Calculated properties

At the PET-OMAD-S (machine-learned potential) level, SrAuO₂ [#12] (remark: without LO-TO splitting) shows a highest phonon wavenumber at q = 0 (without LO–TO splitting) of 579 1/cm.

At the DFT (PBEsol) level, Zn₃Cu [#139] (remark: without LO-TO splitting) shows a highest phonon wavenumber at q = 0 (without LO–TO splitting) of 213 1/cm.

According to DFT (PBEsol), Bi₂O₂Te [#139] (biaxially strained by +0.8% in the (001) plane) (remark: without LO-TO splitting) has a highest phonon wavenumber at q = 0 (without LO–TO splitting) of 384 1/cm.

At the hybrid DFT (HSE06) level, Sr2RuGa [R3m] (+0.75% biaxial strain in the (0001) plane) (remark: without LO-TO splitting) shows a highest phonon wavenumber at q = 0 (without LO–TO splitting) of 234 1/cm.

At the hybrid DFT (HSE06) level, Nb6MoSn [Pm-3] (remark: without LO-TO splitting) shows a highest phonon wavenumber at q = 0 (without LO–TO splitting) of 271 1/cm.

According to DFT (PBEsol), SrSnO₃ [#148] (remark: without LO-TO splitting) has a highest phonon wavenumber at q = 0 (without LO–TO splitting) of 595 1/cm.

According to DFT (PBEsol), MgPb2Sn2Se5 [R3m] (on the lattice of MgCd2Sn2Se5) (remark: without LO-TO splitting) has a highest phonon wavenumber at q = 0 (without LO–TO splitting) of 253 1/cm.

At the DFT (r2SCAN) level, Cu2GaPSe4 [I-42m] (on the lattice of Cu2GaAsSe4) (remark: without LO-TO splitting) shows a highest phonon wavenumber at q = 0 (without LO–TO splitting) of 239 1/cm.

According to PET-OMAD-S (machine-learned potential), Hg2Zn3SSe4 [R3m] (+3.6% biaxial strain in the (11-20) plane) (remark: without LO-TO splitting) has a highest phonon wavenumber at q = 0 (without LO–TO splitting) of 282 1/cm.

At the PET-OMAD-S (machine-learned potential) level, CsLuRuH₆ [#216] (remark: without LO-TO splitting) shows a highest phonon wavenumber at q = 0 (without LO–TO splitting) of 1797 1/cm.

At the DFT (r2SCAN) level, MoNi₂ [#227] (remark: without LO-TO splitting) shows a highest phonon wavenumber at q = 0 (without LO–TO splitting) of 427 1/cm.

At the hybrid DFT (HSE06) level, Si₃Ge₃N₈ [#166] (keeping the Zr₃Si₃N₈ lattice) (remark: without LO-TO splitting) shows a highest phonon wavenumber at q = 0 (without LO–TO splitting) of 737 1/cm.

According to PET-OMAD-S (machine-learned potential), CsCl-type ScZn (remark: without LO-TO splitting) has a highest phonon wavenumber at q = 0 (without LO–TO splitting) of 202 1/cm.

According to hybrid DFT (HSE06), CaAg [Cmcm] (on the lattice of YAg) (remark: without LO-TO splitting) has a highest phonon wavenumber at q = 0 (without LO–TO splitting) of 201 1/cm.

At the MACE-MPA-0+D3(BJ) (machine-learned potential) level, bismuthinite (Bi₂S₃) (+1.5% (100) biaxial strain, out-of-plane dimension fixed) (remark: without LO-TO splitting) shows a highest phonon wavenumber at q = 0 (without LO–TO splitting) of 295 1/cm.

At the r²SCAN+rVV10 level, CaC₂ [#136] (remark: without LO-TO splitting) shows a highest phonon wavenumber at q = 0 (without LO–TO splitting) of 1949 1/cm. In experiments on CaC2 (I4/mmm), the highest zone-centre phonon is 1858 cm⁻¹ (Raman).